1. baddeleyite (ZrO2), Hf substituting for Zr (Hf_Zr), 1 in 8: GGA-PBE calculated largest gap near E_F 3.672 eV, calculated HOMO-LUMO gap 3.672 eV [expt.: undoped ZrO2 (P21/c): band gap 5.5 eV]
2. Ga3Pd7(010) slab [C2/m, No. 12], 6.2 Å film: GGA-PBE electron work function 4.64 eV
3. Sb3Se8 [R-3, No. 148]: GGA-PBEsol mass per unit volume 5.803 g/cm^3, mean nearest-neighbor separation 2.588 angstrom, unit-cell parameter a 9.642 angstrom, lattice constant c 10.63 angstrom, average distance from Sb to its 6 nearest neighbors 2.885 angstrom
4. BN [P-6m2, No. 187], atomically thin sheet, 4 layers: DFT-LDA CBM effective mass 0.53 m_0
5. Al5Ag [P2/m, No. 10], B substituting for Al (B_Al) (next to 1 Ag and 11 Al), 1 in 30: r2SCAN meta-GGA (remark: doubtful: it includes the strain energy of another functional's geometry) ΔE_sub 2.01 eV
6. ordered AlP0.5As0.5 [P-4m2, No. 115]: PET-MAD-S 1.6 (machine-learned potential) enthalpy of formation -0.67 eV/atom
7. rutile SnO2(001) slab, 8.0 Å film: r2SCAN meta-GGA electron affinity 5.67 eV [expt.: SnO2 (P42/mnm): electron affinity 4.8 eV]
8. 4H-PbI2, atomically thin sheet, 2 layers: HSE06@PBE calculated E_gap 3.09 eV [expt.: PbI2 (P63mc): optical gap 2.58 eV (nanostructure, 3 layers, 3 nm, 4 K, exciton photoluminescence peak wavelength)]
9. ordered Sc0.5Al0.5N, (110)-oriented film, about 8 Å thick ({100} on the underlying cubic axes): GGA-PBE calculated E_gap 1.31 eV
10. ordered AlSb0.75P0.25 [P-43m, No. 215], neutral Sb self-interstitial (Sb_i), 32-atom cell: HSEsol highest spin moment of any atom 0.118 μ_B
11. BiSbSeTe2 [P1, No. 1], Mg substituting for Bi (Mg_Bi) (next to 1 Se and 5 Te), 1 in 6: DFT-LDA (remark: doubtful: it includes the strain energy of another functional's geometry) ΔE_sub -1.05 eV
12. Ti2CrWC4 [R-3m]: r2SCAN meta-GGA density of electronic states g(E) within roughly 0.4 eV on either side of the Fermi level 0.456 states/eV per atom
13. Zr2N2O [Pnma], (001) surface, 16.8 Å film: WC (remark: doubtful: it includes the strain energy of another functional's geometry) surface energy γ 2.26 J/m2
14. Al6CuPtNi2Co2 [Pmm2, No. 25]: r2SCAN meta-GGA (remark: doubtful: it includes the strain energy of another functional's geometry) enthalpy of formation -0.63 eV/atom
15. MoSSe [P-6m2], Sb substituting for Mo (next to 6 S), 1 in 8: DFT-LDA (remark: doubtful) M_tot per cell 0.187 μ_B, highest spin moment of any atom 0.033 μ_B
16. LaAlO3 [I4/mcm], (100) surface, 5.4 Å film: PET-OMat-S (machine-learned potential) surface energy γ 1.02 J/m2